DFT results

1. BaBS3 (space group #14): r2SCAN formation energy from the elements -1.30 eV/atom
2. ZrW24Mo7 (space group #225): r2SCAN formation energy from the elements 0.00 eV/atom
3. HfCoGe2 (space group Pbam): PBEsol formation energy from the elements -0.58 eV/atom
4. Ag4ZrSe4 (space group #121): HSEsol formation energy from the elements -0.60 eV/atom
5. Ca8Pt7GeF48 (space group #148): r2SCAN0 formation energy from the elements -2.77 eV/atom
6. Lu2GeTe (space group #166): r2SCAN+rVV10 formation energy from the elements -1.27 eV/atom
7. Ti3C2Se2 (space group #166): r2SCAN formation energy from the elements -1.03 eV/atom
8. LaSnO (space group #129): r2SCAN formation energy from the elements -2.36 eV/atom
9. Os16Ga48O (space group #69), NSP calculation: r2SCAN formation energy from the elements -0.30 eV/atom
10. t-BaSnF4: HSE06+D3 formation energy from the elements -3.24 eV/atom
11. LiCo2Ni5 (space group #42): r2SCAN formation energy from the elements 0.02 eV/atom
12. KC4O3N2H4Br (space group #14): r2SCAN formation energy from the elements -0.76 eV/atom
13. Cr2C (space group #58), NSP calculation: r2SCAN formation energy from the elements 0.06 eV/atom
14. V6O13 (space group #12): HSE06 formation energy from the elements -2.48 eV/atom; vs expt.: formation enthalpy -1062 kcal/mol (298 K)
15. LaY3In4(AsO4)8 (space group #121): B3LYP formation energy from the elements -1.97 eV/atom
16. Zr2SiAs3 (space group P-4m2): r2SCAN formation energy from the elements -0.90 eV/atom
17. Li4Mn(BO3)2 (space group #58): HSE06 formation energy from the elements -2.31 eV/atom
18. Zr2Au3 (space group P4/nmm): r2SCAN formation energy from the elements -0.63 eV/atom
19. Sc6F (space group #162), NSP calculation: r2SCAN formation energy from the elements -0.72 eV/atom
20. Ba16BiAl31O64 (space group #1): r2SCAN formation energy from the elements -3.27 eV/atom
21. C6H12O8·H2O (space group #15): r2SCAN+rVV10 formation energy from the elements -0.41 eV/atom
22. Sc2Hf3N5 (space group #12): r2SCAN formation energy from the elements -2.07 eV/atom
23. Pb23TiSn8Te32 (space group #8): r2SCAN+rVV10 formation energy from the elements -0.43 eV/atom
24. xenotime-type LuPO4: HSE06 formation energy from the elements -3.14 eV/atom; vs expt.: formation enthalpy -1956 kJ/mol (powder, 298.15 K, oxide-melt solution calorimetry)